First-principles data

According to HSE06 hybrid DFT, BaNdGaO4 (space group P2_12_12_1, orthorhombic) has an atomic volume of 15 A^3/atom. In the lab, it shows a volume of 14.85 Å³/atom (diffraction).
At the r²SCAN+rVV10 level, Ag4Sn (space group P2_1/m, monoclinic) shows an atomic volume of 18 A^3/atom.
According to r2SCAN meta-GGA, Yb2V2O7 pyrochlore has an atomic volume of 11 A^3/atom.
At the r2SCAN meta-GGA level, BaAu2Ge2 (space group I4/mmm, tetragonal) shows an atomic volume of 23 A^3/atom.
According to r2SCAN meta-GGA, VSi15N32 (space group R-3, rhombohedral) has an atomic volume of 7 A^3/atom.
According to r2SCAN meta-GGA, Si19Te8 (space group R3c) has an atomic volume of 22 A^3/atom.
According to r²SCAN+rVV10, AgHg2InSe4 (space group Cm, monoclinic) has an atomic volume of 28 A^3/atom.
At the HSE06 hybrid DFT level, Al15ZrW8O48 (space group P1, triclinic) shows an atomic volume of 9 A^3/atom.
At the r²SCAN+rVV10 level, Hg4CdTe5 (space group I-4m2, tetragonal) shows an atomic volume of 35 A^3/atom.
According to r²SCAN+rVV10, Hf2GeSb3 (space group P-4m2, tetragonal) has an atomic volume of 22 A^3/atom.
At the r2SCAN meta-GGA level, Ba12PtAu6 (space group R-3, rhombohedral) shows an atomic volume of 43 A^3/atom.
According to HSEsol, La11Au12AlBi16 (space group P1) has an atomic volume of 27 A^3/atom.
At the r²SCAN+U level, KGdMo2O8 (space group P-1) shows an atomic volume of 14 A^3/atom. When KGdMo2O8 (Pbcn) is measured, the volume is 15.51 Å³/atom (293 K, diffraction).
At the r2SCAN meta-GGA level, Y2MgNi2 (space group P4/mbm, tetragonal) shows an atomic volume of 20 A^3/atom.
At the r²SCAN+rVV10 level, SrIn2Te2Se2 (space group F222, orthorhombic) shows an atomic volume of 32 A^3/atom.
At the r²SCANh level, CaPb15Tm8Sb8O48 (space group P1, triclinic) shows an atomic volume of 14 A^3/atom.
At the HSE06 hybrid DFT level, Mg2Te3O8 (space group C2/c) shows an atomic volume of 15 A^3/atom.
At the r2SCAN meta-GGA level, cubic lutetium dihydride shows an atomic volume of 10 A^3/atom. In experiments on it, the volume is 10.62 Å³/atom (diffraction).
At the r2SCAN meta-GGA level, V15GeP64 (space group C2, monoclinic) shows an atomic volume of 17 A^3/atom.
According to r2SCAN meta-GGA, La2ZnTiO6 (lanthanum zinc titanate) (space group P2_1/c, monoclinic) has an atomic volume of 12 A^3/atom. Experimentally, it has a volume of 12.33 Å³/atom (diffraction).
At the r2SCAN meta-GGA level, Li2Pd3Cu3 (space group Pmmm, orthorhombic) shows an atomic volume of 13 A^3/atom.
At the r²SCAN+rVV10 level, LiRhAl2 (space group Fm-3m) shows an atomic volume of 13 A^3/atom. In experiments on it, the volume is 13.35 Å³/atom (diffraction).
According to r²SCAN+D4, NbSe2 (niobium(IV) selenide) (space group P-6m2, hexagonal) has an atomic volume of 23 A^3/atom. Experiment gives it a volume of 21.56 Å³/atom (diffraction).
According to vdW-DF3-opt2, Sr2Sb (space group R-3m, rhombohedral) has an atomic volume of 47 A^3/atom. In experiments on Sr2Sb (I4/mmm), the volume is 36.29 Å³/atom (diffraction).
At the r2SCAN meta-GGA level, Cd2SiTe4 (space group I-4) shows an atomic volume of 33 A^3/atom.
According to r2SCAN meta-GGA, pyrochlore In2Ru2O7 has an atomic volume of 11 A^3/atom.
At the r²SCAN+rVV10 level, La4Ge3 (space group I-43d) shows an atomic volume of 29 A^3/atom.
According to r2SCAN meta-GGA, Al2GeTe (space group P-4m2, tetragonal) has an atomic volume of 27 A^3/atom.
According to r2SCAN meta-GGA, RhCuGa2 (space group Fm-3m, cubic) has an atomic volume of 13 A^3/atom.
According to HSEsol, TiSn24Ge7O40 (space group P1, triclinic) has an atomic volume of 16 A^3/atom.
At the r²SCAN+rVV10 level, Ca2Mg2As2O (space group I4/mmm) shows an atomic volume of 19 A^3/atom.
According to r2SCAN meta-GGA, Hf5Rh2In4 (space group Pbam) has an atomic volume of 20 A^3/atom. When it is measured, the volume is 19.88 Å³/atom (diffraction).